rhombohedral O12UY6 (space group R-3, no. 148) by MACE-MPA-0 (machine-learned potential) → volume 15 Å³/atom
TaRu2Al2Ge (space group I4/mmm) by PET-OMat-S (machine-learned potential) → formation energy -0.4 eV/atom
trigonal S7Sn4Te (space group P3m1, no. 156), biaxially strained by +3% in the (0001) plane by HISS → computed band gap 1.8 eV
tetragonal Ru2Se7Sr3 (space group I4/mmm, no. 139) by PBEsol → volume 24 Å³/atom
rhombohedral CaCo3Ge3O12Si (space group R-3, no. 148) by PET-OMat-S (machine-learned potential) → elastic constant C44 107.7 GPa, Poisson's ratio (Hill average) 0.259, longitudinal speed of sound in a polycrystal 7.804 km/s, transverse speed of sound in a polycrystal 4.454 km/s, elastic Debye temperature 692.2 K
hexagonal FI2La (space group P6_3/mmc, no. 194) by HSE06+D3 → lattice constant a 4.285 Å, lattice constant c 16.06 Å, density 5.355 g/cm³, mean distance to the nearest neighbour 2.897 Å
monoclinic Mg3O8Si2Sn (space group C2/m, no. 12), biaxially strained by -2% in the (100) plane by r²SCAN → volume 12 Å³/atom
orthorhombic HfSi4TiW2 (space group Pmmm, no. 47) by PET-OMat-S (machine-learned potential) → formation energy -0.2 eV/atom
stannite Cu2GeHgS4 (space group I-42m, no. 121), biaxially strained by -3% in the (110) plane by HSE06 → volume 19 Å³/atom; vs lab value: unstrained Cu2GeHgS4 (I-42m): volume 19.84 Å³/atom (diffraction)
D024 TiPt3 (space group P63/mmc) by vdW-DF-cx → density of states within about 0.4 eV of the Fermi level 0.537 states/eV per atom
tetragonal aluminum telluride (space group I4_1md, no. 109), +2.4% [110] uniaxial strain by HSE06 → lattice constant a 7.761 Å, lattice constant c 11.97 Å, density 4.028 g/cm³, mean distance to the nearest neighbour 2.603 Å, shortest distance from Al to its first shell of neighbours 2.579 Å, longest distance from Al to its first shell of neighbours 2.682 Å; vs lab value: unstrained Al2Te3 (defect wurtzite): density 4.5 g/cm³
tetragonal As4CdGa2Pb (space group I-42m, no. 121) by PBEsol → bulk modulus 59 GPa